First-principles data

According to GFN1-xTB (tight binding), SnSiGe2 (P-4m2) (-3% uniaxial strain along [100]) (remark: without LO-TO splitting) has a maximum zone-center phonon frequency (no LO-TO splitting) of 350 1/cm.
According to DFT-PBEsol, tetragonal BaCdAsF (P4/nmm) ([001] axis strained uniaxially by +1%) has a lowest zone-centre optic mode frequency (negative when imaginary) of 57.92 1/cm.
As measured, Au (Fm-3m) has a C44 of 42.4 GPa (single crystal, 300 K). According to DFT-PBE, face-centered cubic Au has an elastic tensor component C44 of 26.85 GPa.
At the GFN1-xTB (tight binding) level, orthorhombic SnSi3C2Ge2 (Pmm2) (biaxial ε_∥ = +1%, (001) plane) (remark: doubtful: it relaxed to a cell whose proportions differ from the given one's by over 8%) shows a cell volume per atom of 16.7 A^3/atom.
According to DFT-PBEsol, tetragonal GeSiO4 (I4_1md) (biaxial ε_∥ = -1%, (001) plane) has a strain energy E_s of 2.560 meV per atom and a direction-averaged in-plane stress σ_ip (positive for tension) of -4.590 GPa.
According to DFT-PBEsol, Ca2CoAg (P4/mmm) (+2% biaxial strain in the (001) plane) has an a-axis lattice constant of 3.510 Å, a unit-cell parameter c of 7.030 Å, a volumetric mass density of 4.735 g/cm^3, a mean distance to the closest neighbouring atom of 2.998 Å, a shortest Ag nearest-neighbour distance of 3.136 Å and a maximum distance from Ag to its first-shell neighbors of 3.515 Å.
At the DFT-PBE level, ScBAs2 (Cm) (+1.5% biaxial strain in the (001) plane) shows a maximum distance from Sc to its first-shell neighbors of 3.498 Å.
Measurements on unstrained CdAs2O6 (PbSb2O6 type, P-31m) find a = 4.83, c = 4.87 Å. According to DFT-PBEsol, trigonal CdAs2O6 (P-31m) (biaxial ε_∥ = +1.5%, (0001) plane) has an a-axis lattice constant of 4.953 Å, a unit-cell parameter c of 4.825 Å, a volumetric mass density of 5.803 g/cm^3, a mean distance to the closest neighbouring atom of 1.915 Å, a shortest O nearest-neighbour distance of 1.864 Å and a maximum distance from O to its first-shell neighbors of 1.864 Å.
According to DFT-PBE, orthorhombic SrCo2As4 (Fddd) has an a-axis lattice constant of 5.677 Å, a lattice parameter b of 9.700 Å and a unit-cell parameter c of 21.01 Å.
According to MS2, trigonal VS2 (P-3m1) has an electronic DOS in a window of about ±0.2 eV centered on the Fermi energy of 0.682 states/eV per atom and an average v_F of 3.402 10⁵ m/s.
According to B3LYP, tetragonal GaBP2 (P-4m2) (-3% (001) biaxial strain, out-of-plane dimension fixed) has a theoretical energy band gap of 1.29 eV.
At the MACE-MPA-0 (machine-learned potential) level, ScBiAl2O6 (P4/mmm) shows a cell volume per atom of 10.4 A^3/atom.
According to PET-MAD-S 1.6 (machine-learned potential), tetragonal SrTiO3 (P4mm) (in the BaTiO3 lattice) has a lowest zone-centre optic mode frequency (negative when imaginary) of -142.5 1/cm.
According to DFT (r2SCAN), Pb5Si6 (C2/c) (at 6 GPa) has an electronic DOS in a window of about ±0.4 eV centered on the Fermi energy of 0.423 states/eV per atom.
According to PET-MAD-S 1.6 (machine-learned potential), PbGe2Se3 (P-3m1) has a lowest zone-centre optic mode frequency (negative when imaginary) of -81.27 1/cm.
According to PBE+D3(BJ), Al4AsSb3 (I-42m) has a hole effective mass (harmonic mean over directions) of 0.189 mₑ.
According to DFT-PBEsol, Mg2Zn3O5 (R3m) (-2.25% biaxial strain in the (11-20) plane, other dimensions held) has a mean distance to the closest neighbouring atom of 1.943 Å, a shortest Zn nearest-neighbour distance of 1.945 Å and a maximum distance from Zn to its first-shell neighbors of 1.953 Å.
In the lab, CuCrO2 (R-3m) shows an ordered moment of 2.8 μB (for Cr, give or take 0.2, the largest moment of an elliptical helix, at 5 K, by neutron diffraction, on a single crystal). At the mBJ level, monoclinic CuCrO2 (C2/m) shows a max. atomic spin moment m_s of 2.733 Bohr magnetons.
At the GLLB-SC level, trigonal CuP2SbSe6 (P-31c) shows an electron effective mass m* of 0.19 mₑ.
In experiments on SiC (P63mc), the band gap is 3.26 eV (4H, indirect). At the PBE0@PBE level, 4H-SiC (P6_3mc) shows a theoretical energy band gap of 3.83 eV.
When Ti (phase not stated) at ambient pressure is measured, the density is 4.51 g/cm³ (100 K). When Ti (ω, hP2, P6/mmm) at ambient pressure is measured, a = 4.625, c = 2.813 Å (metastable, decompressed). At the DFT-PBE level, omega-Ti (external pressure of 3 GPa) shows an a-axis lattice constant of 4.532 Å, a unit-cell parameter c of 2.804 Å, a volumetric mass density of 4.780 g/cm^3, a mean distance to the closest neighbouring atom of 2.679 Å, a shortest Ti nearest-neighbour distance of 2.617 Å and a maximum distance from Ti to its first-shell neighbors of 2.969 Å.
According to DFT (LDA), trigonal PbGe15 (P3m1) has a cell volume per atom of 22.7 A^3/atom.
According to DFT (r2SCAN), hexagonal BiPd (P6_3/mmc) ([1-100] axis strained uniaxially by +2.4%) has an electronic DOS in a window of about ±0.2 eV centered on the Fermi energy of 0.460 states/eV per atom and an average v_F of 8.871 10⁵ m/s.
Experimentally, SnS (Pnma) has a band gap of 1.16 eV (orthorhombic (GeS-type, Pnma), single crystal, 20 K, x-polarised optical absorption). At the GW (G0W0 from PBE) level, α-SnS (Pnma) shows a theoretical energy band gap of 1.27 eV.